Measurements on VO2 (P21/c) find a thermal conductivity of 3.5 W/(m K) (polycrystal, 99% dense, 295 K, laser flash).
Q: What does Boltzmann equation in r²SCAN+U give for VO2(M1) in P21/c (remark: without scattering by spins)?
A: The lattice thermal conductivity anisotropy κ_max/κ_min at 300 K (r2SCAN+U) is 1.3, the smallest principal value of the r2SCAN+U lattice thermal conductivity tensor at 300 K is 4.73 W/m·K and the Tr(κph)/3 at 300 K from the phonon Boltzmann equation at the r2SCAN+U level is 5.35 W/m·K.

Q: What does Boltzmann equation in r²SCAN+U give for Zn3MnFe8O16 in P-4m2 (remark: without scattering by spins)?
A: The lattice thermal conductivity anisotropy κ_max/κ_min at 300 K (r2SCAN+U) is 1.01, the smallest principal value of the r2SCAN+U lattice thermal conductivity tensor at 300 K is 18.04 W/m·K and the Tr(κph)/3 at 300 K from the phonon Boltzmann equation at the r2SCAN+U level is 18.10 W/m·K.

Task: estimate the Boltzmann equation in r²SCAN+U result for Ni2Te3O8 in C2/c (remark: without scattering by spins).
Answer: lattice thermal conductivity anisotropy κ_max/κ_min at 300 K (r2SCAN+U) 1.28, smallest principal value of the r2SCAN+U lattice thermal conductivity tensor at 300 K 3.34 W/m·K and Tr(κph)/3 at 300 K from the phonon Boltzmann equation at the r2SCAN+U level 3.68 W/m·K

Q: What does Boltzmann equation in r²SCAN+U give for V2RhCaBa2F14 in C2/c (remark: without scattering by spins)?
A: The lattice thermal conductivity anisotropy κ_max/κ_min at 300 K (r2SCAN+U) is 1.2, the smallest principal value of the r2SCAN+U lattice thermal conductivity tensor at 300 K is 1.15 W/m·K and the Tr(κph)/3 at 300 K from the phonon Boltzmann equation at the r2SCAN+U level is 1.26 W/m·K.

Q: What does Boltzmann equation in r²SCAN+U give for tephroite (manganese orthosilicate) (remark: without scattering by spins)?
A: The lattice thermal conductivity anisotropy κ_max/κ_min at 300 K (r2SCAN+U) is 2.03, the smallest principal value of the r2SCAN+U lattice thermal conductivity tensor at 300 K is 2.36 W/m·K and the Tr(κph)/3 at 300 K from the phonon Boltzmann equation at the r2SCAN+U level is 3.86 W/m·K.

Q: What does Boltzmann equation in r²SCAN+U give for TiCrSbO6 in P42nm (remark: without scattering by spins)?
A: The lattice thermal conductivity anisotropy κ_max/κ_min at 300 K (r2SCAN+U) is 1.12, the smallest principal value of the r2SCAN+U lattice thermal conductivity tensor at 300 K is 20.93 W/m·K and the Tr(κph)/3 at 300 K from the phonon Boltzmann equation at the r2SCAN+U level is 21.79 W/m·K.

Task: estimate the Boltzmann equation in r²SCAN+U result for Mo2MgLa4O12 in P-1 (remark: without scattering by spins).
Answer: lattice thermal conductivity anisotropy κ_max/κ_min at 300 K (r2SCAN+U) 1.39, smallest principal value of the r2SCAN+U lattice thermal conductivity tensor at 300 K 1.91 W/m·K and Tr(κph)/3 at 300 K from the phonon Boltzmann equation at the r2SCAN+U level 2.36 W/m·K